Computed values

zinc-blende CdSe (space group F-43m), +1.5% uniaxial strain along [001] by B3LYP -> calculated min. direct gap 1.524 eV [experimental value: unstrained CdSe (sphalerite, F-43m): band gap = 1.7 eV (300 K, direct)]
Mg3CdZn2O6 (space group Cm), (001)-plane biaxial strain: +1% by PBE0@PBE -> calculated min. direct gap 3.632 eV
Sc2InAlN4 (space group R3m), +0.5% biaxial strain in the (0001) plane by DFT (PBE) -> calculated min. direct gap 1.650 eV
ordered In0.6Ga0.2Al0.2As (space group R3m) by PBE0 -> calculated min. direct gap 1.220 eV
Ga2AlP2As (space group P3m1) by HSE03 -> calculated min. direct gap 1.880 eV
ordered Zr0.5Ti0.5S1.5Se0.5 (space group P3m1), [1-100], [0001] shear strain component = +5.4% by r²SCAN+rVV10 -> calculated min. direct gap 0.424 eV
MgHfO3 (space group R3c) by hybrid DFT (HSE06) -> calculated min. direct gap 6.858 eV
CaScBiTe2Se2 (space group P2/m), on the lattice of CaYScTe2Se2 by hybrid DFT (HSE06) -> calculated min. direct gap 1.477 eV
ordered Ba0.5Sr0.5Zr0.5Ti0.5O3 (space group F-43m), pressure: 5 GPa by DFT (PBEsol) -> calculated min. direct gap 2.417 eV
rutile-type SiO2 by PW91+SOC -> calculated min. direct gap 4.867 eV [experimental value: optical gap = 8.75 eV (single crystal, 290 K, optical absorption threshold)]
demicheleite-(Cl) (BiSCl) (space group Pnma) by PBE0@PBE -> calculated min. direct gap 3.192 eV [experimental value: band gap = 1.89 eV (SbSI type)]
2H-AlP, pressure: 4 GPa by HSE06@PBE -> calculated min. direct gap 3.383 eV [experimental value: AlP (F-43m) at ambient pressure: smallest direct gap = 3.6 eV (298 K)]
SrLaInO4 (space group I4mm) by HSE06@PBE -> calculated min. direct gap 5.376 eV
ordered Ba0.5Sr0.5ZrO3 (space group P4/mmm), (001) plane strained biaxially by +3%, remaining dimensions unchanged by DFT (PBEsol) -> calculated min. direct gap 3.287 eV
MnF2 (space group P42/mnm), same cell size and shape as NiF2 by hybrid DFT (HSE06) -> calculated min. direct gap 4.963 eV, largest atomic spin magnetic moment 4.123 μ_B [experimental value: unstrained MnF2 (rutile, P42/mnm): band gap = 9.0 eV, ordered moment = 5 μB (for Mn)]
Cd4HfSnO8 (space group P2/m), pressure: 5 GPa by HSE06@PBE -> calculated min. direct gap 2.551 eV
Ga2AlPAs2 (space group P3m1) by hybrid DFT (HSE06) -> calculated min. direct gap 1.722 eV
Ba2TiPbO6 (space group Fm-3m) by DFT (LDA) -> calculated min. direct gap 1.488 eV
YTaO4 (space group I-4m2) by GW (G0W0 from PBEsol) -> calculated min. direct gap 4.721 eV [experimental value: YTaO4 (C2/c): optical gap = 5.0 eV (single crystal, absorption edge from Tauc plots of polarized transmittance)]
wurtzite GaSb (space group P63mc) by DFT (r2SCAN) (remark: doubtful: the gap is so narrow that the bands may be crossed or inverted) -> calculated min. direct gap 0.097 eV [experimental value: GaSb (P63mc): band gap = 0.84 eV (nanostructure, monochromated valence EELS onset)]
ordered Hf0.5Zr0.5O2 (space group P-4m2), -1.5% strain along [001], no Poisson relaxation by AM05 -> calculated min. direct gap 4.205 eV
Hg3SO6 (space group P3121), -1.2% biaxial strain in the (0001) plane by r²SCAN+D3(BJ) -> calculated min. direct gap 1.346 eV
ordered ScIn0.5Al0.5O3 (space group P-6m2) by r²SCAN0 -> calculated min. direct gap 5.443 eV
LiNbO3-type ZnTiO3 (space group R3c) by PBE0 -> calculated min. direct gap 5.247 eV [experimental value: ZnTiO3 (R-3): band gap = 3.06 eV]